DFT results

When B2 CdCa (Pm-3m) is calculated with GGA-PBEsol (remark: without LO-TO splitting), the maximum zone-center phonon frequency (no LO-TO splitting) is 150 1/cm. When NaTl-type InNa is calculated with GGA-PBEsol, the second-order elastic constant C44 is 21.30 GPa, the Poisson's ratio νH in the Hill approximation is 0.285, the longitudinal wave velocity of the polycrystalline aggregate is 3.053 km/s, the aggregate shear-wave velocity VS is 1.675 km/s and the θD from the mean sound velocity is 191.6 K. When CsCl-type RuSi (Pm-3m) is calculated with PW91 (remark: without LO-TO splitting), the maximum zone-center phonon frequency (no LO-TO splitting) is 209 1/cm. We ran r2SCAN meta-GGA on RhLaSi3 (I4mm) (on the lattice of LaRhGe3) and found that its out-of-plane (c-axis) ρλ product is 18.43 10⁻¹⁶ Ω m². We ran DFT-LDA on Li2CN2 (I4/mmm) and found that its calculated bandgap is 3.42 eV. When Mo3Ag (Pm-3m) is calculated with PET-OMAD-S (machine-learned potential), the volume is 15.4 Å^3/atom. We ran PW91 on Zr3CN (R3m) and found that its DOS within ~0.2 eV of EF is 0.692 states/eV per atom. We ran GGA-PBEsol on rhombohedral Al4C3 (+2.25% uniaxial strain along [0001]) and found that its strain-induced change in total energy is 6.158 meV/atom and its uniaxial stress (tension positive) is 7.607 GPa. We ran GGA-PBEsol on NaNO2 (Imm2) (+0.5% biaxial strain in the (010) plane) and found that its volume is 13.4 Å^3/atom. Experimentally, unstrained NaNO2 (Imm2) has a volume of 13.00 Å³/atom (30 K, diffraction). We ran r2SCAN meta-GGA on CdSe (P63/mmc) and found that its volume is 23.4 Å^3/atom. When CdSe (P63mc) is measured, the volume is 28.05 Å³/atom (diffraction). When ordered Sn0.5Ge0.25Si0.25 (P-4m2) (+1% uniaxial strain along [001]) is calculated with PET-MAD-S 1.6 (machine-learned potential), the volume is 28.2 Å^3/atom. When L12 Pd3Ag is calculated with GGA-PBEsol (remark: doubtful), the enthalpy of mixing ΔH_mix with respect to pure Fm-3m silver and Fm-3m palladium is -21.81 meV/atom.